A (100)-oriented surface of tetragonal rubidium gallium iodide (Rb4GaI5) (I4) (film 5.6 angstroms in thickness) was studied in r²SCAN, where its calculated band gap equals 3.11 eV.
A Li substitutional on Ni in rhombohedral NiCu2Al2 intermetallic (R-3m) (1 of 7 replaced) was studied in r2SCAN+rVV10, where its density of states within about 0.4 eV of the Fermi level equals 0.499 states/eV per atom.
Within r²SCAN, a (001)-oriented surface of orthorhombic TiAl2 intermetallic (Pmmn) (film 8.4 angstroms in thickness) is found to have a work function of 4.69 eV.
Ga substituting for Cd (site 2 of 2) in Pb4Cd3SeTe6 (P-1) (1 in 6) was studied in HSE06 (remark: doubtful: it includes the strain energy of another functional's geometry), where its substitution energy equals 0.68 eV.
The (110) surface of Sc4Te4Se (C2/m) (15.1 Å film) was studied in PBEsol, where its density of states within about 0.2 eV of the Fermi level equals 0.508 states/eV per atom.
Within r²SCAN, monoclinic yttrium scandium aluminum nitride (Y3ScAl2N6) (C2/m) is found to have a bulk modulus of 166 GPa.
A (001)-oriented surface of tetragonal gold copper germanide (Au4Cu4Ge) (I4/mmm) (film 5.7 angstroms in thickness) was studied in rev-vdW-DF2 (remark: doubtful: it includes the strain energy of another functional's geometry), where its surface energy equals 1.21 J/m².
monoclinic ordered CaBiO2I0.75Br0.25 (Cm) was studied in PBEsol, where its volume equals 20.7 Å³ per atom.
Within PBEsol, monoclinic PbGeGa2F10 (C2) is found to have a volume of 14.8 Å³ per atom.
The (0001) surface of TaSn2 (P6222) (4.9 Å film) was studied in optPBE-vdW, where its density of states within about 0.2 eV of the Fermi level equals 0.883 states/eV per atom.
Within revTPSS, tetragonal ordered CsCl0.75Br0.25 (I4/mmm) is found to have a calculated smallest direct gap of 5.072 eV.
rhombohedral ordered Hf0.75Ti0.25S2 (R-3m) was studied in WC (remark: doubtful: it includes the strain energy of another functional's geometry), where its energy of mixing from TiS2 and HfS2 in the Fd-3m structure equals 9.205 meV/atom.
Within HSE06, a (010)-oriented surface of orthorhombic francium lithium arsenide (FrLi2As) (Pmmn) (film 7.0 angstroms in thickness) is found to have a calculated smallest direct gap of 1.391 eV.
A Br substitutional on Cl (site 1 of 2) in rhombohedral sodium lead manganese chloride (Na2PbMnCl6) (R3) (1 of 24 replaced) was studied in PBEsol, where its substitution energy equals 0.32 eV.
Within PBEsol, a neutral missing Ge atom in cubic yttrium iridium germanide (Y4Ir7Ge6) (Im-3m) (34-atom supercell, referenced to the pure elements) is found to have a formation energy of 3.28 eV.
Within r²SCAN, tetragonal GeSe2 (I-42d) is found to have a lattice constant a of 5.948 Å and a lattice constant c of 9.543 Å. When it is measured, a = 5.731, c = 9.691 Å (powder X-ray diffraction).
trigonal tin tungsten selenide (SnW3Se8) (P-3m1) was studied in r2SCAN+rVV10, where its formation energy equals -0.24 eV per atom.
Within HSE06, a Se substitutional on O in tetragonal Mg2SiO4 (I-42d) (1 of 24 replaced) is found to have a calculated widest gap near the Fermi level of 4.361 eV and a calculated gap between filled and empty levels of 4.361 eV. When undoped Mg2SiO4 (forsterite, Pnma) is measured, the band gap is 7.8 eV.
Within PBEsol, a (010)-oriented surface of monoclinic Ba2PdPH (P2_1/m) (film 4.4 angstroms in thickness) is found to have a surface energy of 0.58 J/m².
Within vdW-DF3-opt2, monoclinic CuIn2Sn2 intermetallic (C2/c) is found to have a density of states within about 0.2 eV of the Fermi level of 0.408 states/eV per atom.
NbCuSn (Pnma) was studied in r²SCAN, where its volume equals 17.1 Å³ per atom.
tetragonal TiV2Cr intermetallic (P4/mmm) was studied in HSE06 (remark: doubtful: it includes the strain energy of another functional's geometry), where its formation energy equals 0.27 eV per atom.
Within r²SCAN, Au4Li3 (Immm) is found to have a volume of 15.5 Å³ per atom.
tetragonal Ti2VSn intermetallic (P4/mmm) was studied in LDA (remark: doubtful: it includes the strain energy of another functional's geometry), where its formation energy equals -0.24 eV per atom.